Computed values

When TiO (Cm) is calculated with r²SCAN+U, the atomic volume is 11.0 Å3/atom. When TiO (Fm-3m) is measured, the volume is 9.11 Å³/atom (diffraction).

When Ti₃Pd₄ (R3̄) is calculated with r2SCAN meta-GGA, the atomic volume is 15.5 Å3/atom.

We ran r2SCAN meta-GGA on Nb₃S₄ (C2/m) and found that its atomic volume is 18.0 Å3/atom.

We ran r²SCAN+rVV10 on Ba₂Ce₃Se₈ (C2/m) and found that its atomic volume is 34.8 Å3/atom.

When NiAuS₂ (P6₃/mmc) is calculated with r2SCAN meta-GGA, the atomic volume is 17.6 Å3/atom.

When KGeClF₂ (P2₁/m) is calculated with r2SCAN meta-GGA, the atomic volume is 22.3 Å3/atom.

When Fe8Ni (I4/mmm) is calculated with r2SCAN meta-GGA, the atomic volume is 11.6 Å3/atom.

When EuCdB5O10 (P21/c) is calculated with r2SCAN meta-GGA, the atomic volume is 9.6 Å3/atom.

When Ca₂MnInO₅ (P2₁) is calculated with r²SCAN+U, the atomic volume is 12.6 Å3/atom.

When Ni₂VS₄ (Imma) is calculated with r2SCAN meta-GGA, the atomic volume is 15.9 Å3/atom.

When Sr2RhBiN (P4/mmm) is calculated with r²SCAN+rVV10, the atomic volume is 24.3 Å3/atom.

When PtCrO2 (R-3m) is calculated with r²SCAN+U, the atomic volume is 11.2 Å3/atom.

When Sr₅N₂Se₂ (C2/m) is calculated with r²SCAN+rVV10, the atomic volume is 26.1 Å3/atom.

When CoPuO₄(OH)₂ (P1̄) is calculated with r²SCAN+U, the atomic volume is 10.5 Å3/atom.

We ran r²SCAN+rVV10 on Ba₄BiPBr₂ (P2/m) and found that its atomic volume is 39.8 Å3/atom.

When Fe₃Co₂ (I4/mmm) is calculated with r2SCAN meta-GGA, the atomic volume is 11.5 Å3/atom.